First-principles data

compound, symmetry, case, method, remark, result, measured
Pb₄SSeTe₂, C2/m, +1.5% axial strain along [100] at fixed cross-section, LDA, -, ⟨d_NN⟩ 3.035 Å; minimum first-shell distance around S 2.969 Å; first-shell S bond distance (max.) 2.981 Å, -
Hg₂AsF, R3m, -, RPBE, -, average DOS within approximately ±0.2 eV of the Fermi level 0.223 states/eV per atom, -
zinc-blende BP, F-43m, -, GGA-PBE, -, one-third of the trace of the high-frequency dielectric tensor 9.157; polarization-averaged long-wavelength refractive index 3.026; double refraction (n_e − n_o) 0.000, "electronic permittivity 8.2 (zinc-blende), refractive index 3.34 (at 458 nm, 298 K, Brewster angle)"
yttrium lutetium tantalum oxide (YLuTa₂O₈), C2, -, HSE06@PBE, -, computed VBM–CBM gap 6.02 eV, -
strontium tin oxide (SrSnO₃), R3̄, -3% uniaxial deformation along [0001], rigid-ion Morse (force field), -, V/N 14.6 Å³ per atom, unstrained SrSnO3 (Pnma): volume 13.07 Å³/atom (diffraction)
bcc Au, -, -, GGA-PBEsol, doubtful, Fermi velocity averaged over the Fermi surface 14.05 10⁵ m/s, -
zirconium tin platinum selenide (ZrSn₂PtSe₈), C2/m, -, GGA-PBEsol, -, formation enthalpy -0.55 eV per atom, -
SnSiO₄, Cmmm, (001)-plane biaxial strain: +3%, GGA-PBE, -, one-third of the trace of the high-frequency dielectric tensor 4.202; polarization-averaged long-wavelength refractive index 2.050, -
hexagonal YAlO₃, -, -, GGA-PBEsol, -, electron effective mass m* 0.40 m_0, -
A-type Y2O3, P-3m1, +1% biaxial strain in the (0001) plane, GGA-PBE, -, computed VBM–CBM gap 4.11 eV, "unstrained Y2O3 (cubic, Ia-3): band gap 5.6 eV"
hafnium telluride (HfTe₂), -, "two-dimensional (2D) nanosheet, under an in-plane biaxial strain of +1%", GGA-PBE, -, electron work function 4.72 eV, -
Ca₃In intermetallic, Fm3̄m, (111)-plane biaxial strain: -0.75%, CHGNet 0.3.0 (machine-learned potential), -, E_strained − E_unstrained 0.612 meV/atom; half-trace of the in-plane stress tensor (compression negative) -0.410 GPa, -
tantalum molybdenum selenide (TaMoSe₄), -, two-dimensional (2D) nanosheet, r²SCAN, -, electron work function 5.58 eV, -
InGa3Se4, P3m1, -, PBEsol+D3, -, computed E_g^dir 0.516 eV, -
W₆PtCu intermetallic, Pm3̄, -, PET-OMat-S (machine-learned potential), -, arithmetic mean of the Voigt and Reuss shear moduli 88.02 GPa; isotropic Young's modulus in the Voigt–Reuss–Hill (VRH) scheme 238.1 GPa; elastic stiffness c11 507.8 GPa; elastic stiffness c12 149.1 GPa; elastic stiffness c44 52.27 GPa, -
magnesium zinc selenide (MgZnSe₂), R3̄m, -, vdW-DF-cx, doubtful, directionally averaged hole effective mass (harmonic mean) 0.560 m_0, -